Calculations on Ba₂Ti₂SiO₈ (No. 8) with r2SCAN yield a V/N of 15.6 Å³/atom.
With r²SCAN+rVV10, we obtain for Cr₄Se₅Br₂ (No. 12) a V/N of 21.9 Å³/atom.
With r²SCAN+U, we obtain for the lithium molybdenum oxide Li₂MoO₃ (No. 2) a V/N of 9.5 Å³/atom.
Calculations on intermetallic PdAl₂ (No. 225) with r2SCAN yield a V/N of 17.1 Å³/atom.
With r2SCAN, we obtain for the lithium copper zirconium sulfide LiCuZrS₃ (No. 63) a V/N of 18.3 Å³/atom.
Calculations on the lithium calcium silicide Li₂CaSi₃ (No. 63) with PBEsol yield a V/N of 17.1 Å³/atom.
Calculations on Hg2WO4 (C2/c) with r²SCAN+rVV10 yield a V/N of 16.1 Å³/atom.
Calculations on SrTeO₃ (No. 40) with r2SCAN yield a V/N of 16.6 Å³/atom. Experimentally, SrTeO3 (C2) has a volume of 17.89 Å³/atom (295 K, diffraction).